Simulation summary

Task: estimate the an independent-particle absorption spectrum with spin-orbit coupling (r2SCAN, with HSE06's shift) result for KCuTe (P63/mmc) (gap: HSE06, wavelength: 589, thickness: 500).
Answer: calculated optical absorption edge minus bandgap (with SOC) 0.13 eV, index of refraction at λ = 589 nm with spin–orbit interaction 2.85 and birefringence Δn at 589 nm including spin-orbit coupling 0.924

Q: What does r2SCAN meta-GGA give for Gd2ScH3S3 (P-62m)?
A: The total magnetic moment per atom is 0.00 μB/atom.

Task: estimate the r2SCAN meta-GGA result for NaIO₂F₂ (Cmcm, no. 63).
Answer: G-modulus 13.8 GPa and elastic modulus 36 GPa

Q: What does r2SCAN meta-GGA give for Li₅Nd₄LuSe₂S₈ (P1, no. 1)?
A: The G-modulus is 16 GPa and the elastic modulus is 43 GPa.

Task: estimate the DFT (PBE) result for CaZnSbF (P4/nmm, no. 129).
Answer: V/N 20.5 Å³ per atom

Q: What does r2SCAN meta-GGA give for MoSn2 (P6222)?
A: The crystal density is 8.86 g/cm3, the energy above the lowest-energy combination of other phases is 61 meV atom⁻¹, the cohesive energy is 3.99 eV atom⁻¹ and the electronic DOS g(E_F) is 0.40 per eV per atom.

Task: estimate the r2SCAN+U result for Li₅Fe₃Si₂O₁₀ (C2, no. 5) (remark: the magnetic order is undecided).
Answer: maximum local moment m_max 3.87 μB, net magnetization 0.00 T and E(lowest non-FM order) − E(FM) -53 meV per magnetic atom

Q: What does r2SCAN meta-GGA give for LuYNi₂Sn (Pmmn, no. 59)?
A: The G-modulus is 35 GPa and the elastic modulus is 94 GPa.

Experiment gives ThO2 (Fm-3m) a volume of 14.57 Å³/atom (diffraction).
Q: What does HSE06 hybrid DFT give for ThO₂ (P4/nmm, no. 129)?
A: The V/N is 13.8 Å³ per atom.

Task: estimate the HSE06 hybrid DFT result for VBr₂ (P3̄m1, no. 164).
Answer: calculated smallest direct gap 4.02 eV

Q: What does r2SCAN meta-GGA give for K₂HgTe₂ (Ibam, no. 72)?
A: The crystal density is 4.57 g/cm3, the energy above the lowest-energy combination of other phases is -44 meV atom⁻¹ and the cohesive energy is 2.25 eV atom⁻¹.

Q: What does DFT (PBE) give for Tl₂PdPtF₆ (Fm3̄m, no. 225)?
A: The V/N is 17.0 Å³ per atom.